DFT results

hexagonal Nb₃TiSi₂Sn₂ in P6̄m2, no. 187
functional: HSE06
average volume per atom: 18.7 A^3/atom

orthorhombic In₂B₂NAs₃ in Amm2, no. 38, under an applied pressure of 9 GPa
functional: r2SCAN
maximum first-shell bond length around nitrogen: 1.496 angstrom
volume change: -12.44 %

hexagonal Mn₂NiCo in P6̄m2, no. 187
functional: MACE-MPA-0 (machine-learned potential)
VRH shear modulus G: 95.15 GPa
Young's modulus (Voigt–Reuss–Hill average): 241.1 GPa
stiffness matrix element C11: 295.7 GPa
stiffness matrix element C12: 124.8 GPa
stiffness matrix element C13: 74.36 GPa
stiffness matrix element C33: 420.6 GPa

rock-salt ZnS in Fm-3m, started as R-3m
functional: PBEsol
average volume per atom: 15.8 A^3/atom
measured: ZnS (16-layer polytype, P63mc): volume 19.78 Å³/atom (diffraction)

C54 Al₂Ru
functional: PBEsol
VRH shear modulus G: 109.7 GPa
Young's modulus (Voigt–Reuss–Hill average): 273.5 GPa
VRH Poisson's ratio: 0.246
v_L (polycrystal): 7.213 km/s
aggregate shear-wave velocity V_S: 4.186 km/s
elastic Debye temperature θ_D: 577.9 K
measured: Debye temperature 520 K (orthorhombic TiSi2 type, ceramic, from elastic constants, ultrasonic pulse echo)

Au2ZnGeS2Se2 in Fmm2
functional: r2SCAN
D_calc: 6.869 g cm⁻³
nearest-neighbor distance averaged over all atoms: 2.363 angstrom
lattice constant a: 7.669 angstrom
lattice parameter b: 8.024 angstrom
mean Au-site bond distance (CN = 4): 2.541 angstrom

tetragonal Ni₂RuInC in P4/mmm, no. 123
functional: AM05
average volume per atom: 12.0 A^3/atom

orthorhombic GeSiO₄ in C222₁, no. 20, (010)-plane biaxial strain: +0.5%
functional: PBEsol
computed lowest direct bandgap: 4.342 eV

trigonal Ti₃S₅Se in P3m1, no. 156
functional: r2SCAN+D3(BJ)
ΔH_f: -1.37 eV per atom

SrAgSn in P-62m
functional: PBEsol
remark: without LO-TO splitting
ω_max(Γ): 148 1/cm

cubic Laves phase PbAu₂, (001)-plane biaxial strain: -1%
functional: r2SCAN
remark: without LO-TO splitting
ω_max(Γ): 178 1/cm

orthorhombic Sc₈AsPS₄ in Amm2, no. 38
functional: vdW-DF-C09
N(E) within ~0.4 eV of E_F: 0.601 states/eV per atom

tetragonal Al₅Mn₂Mo in I4/mmm, no. 139
functional: HSEsol
computed band gap E_g: 0.00 eV

rhombohedral CrTa₃Zr₂ in R3̄m, no. 166, uniaxial strain ∥ [11̄00]: +2.4%, transverse dimensions constant
functional: PBEsol
N(E) within ~0.2 eV of E_F: 1.548 states/eV per atom
E(ε) − E(0): 7.381 meV/atom
uniaxial stress σ (positive in tension): 5.391 GPa

hexagonal NiUSb in P6₃/mmc, no. 194
functional: r2SCAN
spin polarization around the Fermi energy: 35.53 %
maximum local spin moment: 2.390 Bohr magnetons

trigonal LaCu₂NaAs₂ in P3̄m1, no. 164, lattice parameters set to NaCu₂LaP₂ values
functional: r2SCAN
N(E) within ~0.2 eV of E_F: 0.130 states/eV per atom

orthorhombic Ni₃Pt₂Rh₃Fe₈ in Amm2, no. 38
functional: PBEsol
average volume per atom: 12.2 A^3/atom

monoclinic Bi₃Sr₄SbO₁₄ in C2/m, no. 12
functional: r2SCAN
computed band gap E_g: 0.71 eV

ScGaNb2O8 in P-1, +4.5% biaxial strain in the (010) plane, other dimensions held
functional: PBEsol
harmonic average of the effective mass of holes over crystal directions: 2.045 mₑ
E(ε) − E(0): 57.13 meV/atom
average of the two in-plane principal stresses (tension taken as positive): 17.17 GPa

La2Ni2O7 in Fd-3m
functional: HISS
incompressibility: 200 GPa

tetragonal Al₃NiFe₂ in P4/mmm, no. 123
functional: PBEsol+DMFT
max. long-lived d moment (PM state): 0.462 Bohr magnetons
maximum instantaneous local moment of a d shell: 1.681 Bohr magnetons
QP mass enhancement: 1.580

C17H15PO4 in P1
functional: r2SCAN+D3(BJ)
remark: doubtful
harmonic average of the effective mass of holes over crystal directions: 3.044 mₑ

orthorhombic Sc₃SiS₂ in Immm, no. 71, (001)-plane biaxial strain: +1%
functional: mBEEF
N(E) within ~0.2 eV of E_F: 0.294 states/eV per atom

Ni2In-type barium difluoride, under an applied pressure of 8 GPa
functional: r2SCAN
volume change: -9.456 %